OsPS in P2₁/c | r²SCAN+rVV10 | G-modulus: 147 GPa | elastic modulus: 358 GPa
In5AsP4 in I-4 | ensemble Monte Carlo (on r²SCAN's valleys corrected by HSE06) | electron drift velocity reduction from E_peak to 2E_peak: 35 % | peak electron drift velocity: 2.71 10⁷ cm/s | field E at which electron vd reaches 90% of v_max: 6.9 kV/cm | MC-simulated electron mobility μn along the applied field: 6300 cm² V⁻¹ s⁻¹ | field Ep at the maximum of the electron velocity-field characteristic: 9.7 kV/cm | average energy per electron in an electric field of 100 kV/cm: 1.174 eV
(Te2S2)(SO3F)2 in P-1 | G0W0 with the Bethe-Salpeter equation (from r²SCAN) | calculated optical band gap (G0W0-BSE): 2.25 eV | lowest zero-momentum exciton energy EX (G0W0/BSE): 2.25 eV | calculated exciton binding energy Eb accounted for in the optical band gap: 0.90 eV
BiInTe₂ in R-3m | r²SCAN+rVV10 | bulk modulus B0: 37 GPa
Y2Fe3Al in R-3m | r²SCAN | bulk modulus B0: 85 GPa
HgI in P63/mmc | HSE06+D3 | E_form: -0.3 eV per atom; vs observed: Hg2I2 (I4/mmm): formation enthalpy -28.91 kcal/mol (298 K)
CaO₆SiTe(10-13) in P-6c2 | r²SCAN (remark: may be polar) | surface energy σ: 1.2 J m-2
NaTa3Ir3CuSn2Sb2 in R3m, (0001) surface | r²SCAN (remark: may be polar) | surface energy σ: 0.7 J m-2
MoSi₃Tc₄ in C2/m | r²SCAN with the coupling to phonons | γ (r2SCAN, with SOC correction if any): 34.35 mJ/(mol K²)
H₅HoNiSr in P2₁/m | r²SCAN | E_form: -0.6 eV per atom
Ca₆NbO₈ in Cmmm | r²SCAN | volume: 14 Å3/atom
Sb2O5 in C2/c | r²SCAN | E_form: -1.4 eV per atom; vs observed: formation enthalpy -971.9 kJ/mol, or -1.439 eV/atom (298 K, Barin thermochemical tables)
GeO₄Ti in P2/c | r²SCAN | static k value: 32
Sm7Ir3O18 in P-1 | r²SCAN | volume: 14 Å3/atom
beryllium molybdate in I-4 | r²SCAN+U | E_form: -2.3 eV per atom
H₅Mg₄Pt₃(110) in I4mm | r²SCAN | surface energy σ: 1.0 J m-2
VO2 in C2/m | r²SCAN | density: 4.45 g/cm^3 | signed distance to the hull of all other phases (positive above): 68 meV atom⁻¹ | atomization energy per atom: 6.02 eV per atom; vs observed: VO2 (P21/c): density 4.65 g/cm³; VO2 (P21/c): cohesive energy 5.96 eV per atom (heats of formation)
Ge₂Te₃ in R-3 | HSE06 | calculated energy band gap: 1.8 eV
MgC2 in P42/mnm | r²SCAN | bulk modulus B0: 83 GPa
zinc-blende carborundum | a thermal average over PBEsol's bands (fitted to HSE06's, with spin-orbit coupling) (remark: not converged) | valence-band conductivity effective mass based on HSE06 bands: 0.737 mₑ
CI₂La₄Os in P-3m1, spin-orbit: if heavy | Eliashberg theory (on r²SCAN's linear response, with PBEsol's spin-orbit correction) | Tc from the isotropic Eliashberg equations using r2SCAN with any SOC correction applied: 1.6 K | superconducting transition temperature from anisotropic Eliashberg theory in r2SCAN, including any correction for spin-orbit coupling: 1.9 K | EPC constant λ (r2SCAN, SOC-corrected where applicable): 0.59 | logarithmic moment ω_log of the Eliashberg spectral function at the r2SCAN level, after any spin-orbit correction: 10.5 meV | γ (r2SCAN, with SOC correction if any): 13.57 mJ/(mol K²) | intrinsic London penetration depth from r²SCAN, with any correction for spin-orbit coupling: 96 nm
Ag₂GeMgTe₄ in I-42m, temperature: 900, bands: hse06, carriers: holes, doping: 19 | phonons at Γ and the response to a field (r²SCAN) | static dielectric constant εs (AMSET input): 12.4 | effective polar phonon energy: 22 meV
Ag₂Hg₂O₅Pb₂ in Pnna, temperature: 300 | Boltzmann equation in PET-MAD, on a structure that the potential relaxed and DFT didn't | κC/(κP + κC) at 300 K (phonon BTE, ML potential): 24.62 % | relative weight of the four-phonon channel in the scattering of phonons that carry heat, from MLIP-based Boltzmann transport at 300 K: 7.8 % | Λ at κ_cum/κL = 0.5 (MLP-based phonon BTE, 300 K): 12.5 nm | lattice thermal conductivity along the a axis at 300 K from the Boltzmann transport equation with a machine learning interatomic potential: 1.06 W/mK | lattice thermal conductivity along the b axis at 300 K from the Boltzmann transport equation with a machine-learning potential: 1.08 W/mK | c-axis lattice thermal conductivity at 300 K from the Boltzmann transport equation with a machine-learned potential: 0.55 W/mK
Sc₂SeSi in Cmcm | r²SCAN | G-modulus: 63 GPa | elastic modulus: 154 GPa